Calculated properties

B2 SiRu (110), 10.3 Å thick film by PBE → electronic density of states near the Fermi level (within about 0.2 eV) 0.351 states/eV per atom
In3Al3SbP2As3 in P31m, (10-10) surface, 18.6 Å film by HSE06@PBE → computed minimum direct energy gap 1.655 eV
NbWS3Te in P3m1, trigonal, neutral W vacancy, +0.8% biaxial epitaxial strain on (0001) (ordered-phase indexing), 24-atom simulation cell by rVV10 → electronic density of states near the Fermi level (within about 0.4 eV) 0.576 states/eV per atom
zinc-blende InBi (110), 9.7 Å thick film by r²SCAN → CBM depth below vacuum 3.98 eV
Te5Se in C2, (100) surface, 17.6 Å film by PBEsol → E_vac − E_VBM 4.95 eV
Li16Nb2N8O in R-3, rhombohedral, neutral N vacancy (site 1 of 2), 27-atom supercell, elemental reference states by PBE → formation energy E_f 4.25 eV
Cu3Au-type HfIr3, substitutional Ti impurity at the Hf site, substituted fraction x = 1/8 by LDA → electronic density of states near the Fermi level (within about 0.4 eV) 0.714 states/eV per atom
SrPbRuFeO6 in F-43m, cubic by MACE-MPA-0 (machine-learned potential) → mean atomic volume 12.7 Å³/atom
rhombohedral Bi2Te3 by r2SCAN+D4 → mean atomic volume 35.3 Å³/atom [expt.: volume = 33.95 Å³/atom (diffraction)]
intermetallic Fe2PtNi3 in P4/mmm, tetragonal by MACE-MPA-0 (machine-learned potential) (remark: without LO-TO splitting) → highest Γ-point phonon frequency 243 cm-1
ZnInGaTe4 in I-4 by WC → heat of formation -0.33 eV/atom
Sn2PtS3Se3 in Cm, monoclinic by rVV10 → mean layer spacing 5.728 Å
CaLa3 in Pm-3m by PBE → mean atomic volume 37.9 Å³/atom
CaIn2 in P63/mmc, neutral Ca vacancy, 36-atom cell by TPSS → electronic density of states near the Fermi level (within about 0.4 eV) 0.224 states/eV per atom
SiS2 in Pa-3, cubic by PBEsol → length of lattice vector a 5.691 Å, mass per unit volume 3.322 g/cc, mean distance to the closest neighbouring atom 2.328 Å, shortest nearest-neighbor distance 2.328 Å [expt.: SiS2 (orthorhombic, Ibam): density = 2.02 g/cm³]
zinc-blende AlN by PBE → mean atomic volume 10.7 Å³/atom [expt.: AlN (P63mc): volume = 10.43 Å³/atom (diffraction)]
GaPO4 (100) in I-4, tetragonal, 4.9 Å thick film by PBEsol → mean distance to the closest neighbouring atom 1.582 Å, slab thickness between the outermost nuclei 4.329 Å, shortest nearest-neighbor distance 1.464 Å
indium gallium phosphide (In2GaP3) in P3m1, trigonal, substitutional Ge impurity at the In site (site 2 of 2), substituted fraction x = 1/8 by PBEsol (remark: doubtful) → substitution energy E_sub 0.92 eV
K4Na4Si3GeAs8 in C2 by PET-OMAD-S (machine-learned potential) → shear modulus (VRH average) 8.95 GPa, Hill-averaged Young's modulus 23.81 GPa, Γ-point frequency of the computational cell's topmost phonon branch 400.7 cm-1, energy relative to the composition-weighted average of KNaGeAs2 and KNaSiAs2 in their Ima2 forms 0.279 meV atom⁻¹, isotropic Poisson ratio (VRH) 0.331, aggregate compressional wave velocity V_P 3.381 km s⁻¹
scandium indium nitride (Sc2InN3) in P-3m1, trigonal, (10-10)-oriented surface, 8.4 Å thick film by MACE-MPA-0 (machine-learned potential) → E_surf 2.28 J m⁻²
Hf3ZrSe8 in P2/m, sheet, 2 layers by PBE+D3(BJ) → mean distance to the closest neighbouring atom 2.672 Å, thickness d from the bottommost to the topmost atom 9.270 Å, mean layer spacing 6.090 Å
baddeleyite-type TaNO (001), 10.3 Å thick film by TPSS (remark: doubtful: it includes the strain energy of another functional's geometry) → E_surf 1.74 J m⁻²
intermetallic AgInSn (11-20) in P3m1, trigonal, 8.4 Å thick film by PBEsol → mean distance to the closest neighbouring atom 2.832 Å, slab thickness between the outermost nuclei 7.116 Å, shortest nearest-neighbor distance 2.755 Å
SiO2, thin film exposing the (001) face, ~8 Å thick, outermost Si replaced by Hf by HSE06 → E_vac − E_VBM 3.59 eV